Computed values

WGeSi (I4mm)
functional: DFT (PBE)
ΔEf: -0.1 eV atom⁻¹

double perovskite barium iron molybdenum oxide (Fm-3m)
functional: r2SCAN meta-GGA
unit-cell parameter a: 8.069 Å
mass per unit volume: 6.604 g/cm³
⟨dNN⟩: 2.147 Å
experimental value: a = 8.069 Å (diffraction)

Ge4SSe7 (C2), +1.5% biaxial strain in the (010) plane
functional: PBE+D3(BJ)
remark: doubtful: it relaxed to a cell whose proportions differ from the given one's by over 8%
elastic strain energy: 2.103 meV per atom
average in-plane stress (σxx + σyy)/2 (tensile > 0): 0.840 GPa

WMo2S4Se2 (Cm), +0.75% uniaxial strain along [010]
functional: PET-OMat-S+D3(BJ) (machine-learned potential)
elastic strain energy: 0.592 meV per atom
tension-positive uniaxial stress: 1.363 GPa